formula, symmetry, system, theory, volume per atom [A^3/atom], lab value
SnSi2O5, Pna21, -, r2SCAN+rVV10, 14, -
Ag2TiSnO6, P2/m, -, r2SCAN+rVV10, 12, -
Ru4C, P-3m1, -, r²SCAN, 12, -
Lu2BeO4, I-42d, -, r²SCAN, 12, -
Ir2FeAl, Fm-3m, -, r²SCAN, 14, -
BaCr5Fe3, P4/nmm, -, r²SCAN, 18, -
manganese dioxide, Pbcn, -, r2SCAN+U, 9, MnO2 (P42/mnm): volume 9.26 Å³/atom (diffraction)
MgV8O20, Pm, -, r2SCAN+rVV10, 12, -
SrMg5Ge3, P4/nmm, -, r²SCAN, 23, -
SrSb2Te4, P3121, -, r2SCAN+rVV10, 38, -
BiAlSe2F4, P-1, -, r2SCAN+rVV10, 19, -
InAl2TiO6, Pbcn, -, r2SCAN+U, 10, -
Ti4Co8Sn3Si, I4/mmm, -, r²SCAN, 13, -
Cs2EuO2, P-1, -, r²SCAN, 46, -
dimolybdenum nitride, P63/mmc, -, r²SCAN, 12, Mo2N (I41/amd): volume 11.76 Å³/atom (diffraction)
InWO3, P-1, spin polarization neglected, r²SCAN, 13, -
In3C2F, P-1, -, r²SCAN, 19, -
Cu2RuO6, P1, -, r²SCAN, 12, -
Ni5SbS2, I4/mmm, -, r²SCAN, 15, -
Cs3PrN2, P-421m, -, r²SCAN, 61, -
Al12W5O33, C2/m, -, r²SCAN, 10, -
MnCo3Ni4Ge4, Pnnm, -, r²SCAN, 12, -
YRuVO6, P21/c, -, r²SCAN, 11, -
NaInSb, P-3m1, -, r2SCAN+rVV10, 31, -